DFT results

Crystal  Space group  System  Functional  Remark  Largest spin moment on one atom [μB]  observed
iron aluminum oxide (FeAlO<sub>3</sub>)  R32  -  r2SCAN  not the ground state  3.895  -
cobalt zinc chromium oxide (CoZnCr<sub>4</sub>O<sub>8</sub>)  F-43m  -  r2SCAN  -  2.912  -
bismuth iron aluminum oxide (Bi<sub>2</sub>FeAlO<sub>6</sub>)  R3  -  HSE06  -  4.196  -
zinc iron iridium oxide (Zn<sub>2</sub>Fe<sub>2</sub>Ir<sub>2</sub>O<sub>9</sub>)  P-3c1  -  r2SCAN  -  3.980  -
gold aluminum chromium sulfide (AuAlCr<sub>4</sub>S<sub>8</sub>)  F-43m  spins alternating (001) planes  mBJ  -  2.718  -
bismuth cobalt aluminum oxide (Bi<sub>2</sub>CoAlO<sub>6</sub>)  Pmm2  -  r2SCAN+rVV10  not the ground state  2.977  -
calcium copper chromium oxide (Ca<sub>2</sub>Cu<sub>2</sub>CrO<sub>5</sub>)  Cmmm  -  PBE+U  -  3.510  -
RbFeCl3 (rubidium iron chloride)  P63/mmc  -1% biaxial strain parallel to (0001)  HSEsol  -  3.635  unstrained RbFeCl3 (P63/mmc): ordered moment 2 μB (for Fe, 1.6 K, neutron powder diffraction)
Rb2KCrF6  Fm-3m  -  PBE  -  2.536  -
iron magnesium oxide (FeMgO<sub>2</sub>)  C2/m  -  revPBE  not the ground state  3.589  -
cadmium cobalt manganese oxide (CdCoMn<sub>4</sub>O<sub>8</sub>)  F-43m  -  r2SCAN  -  3.880  -
KFeHf2O6  Amm2  -  PBE  -  3.848  -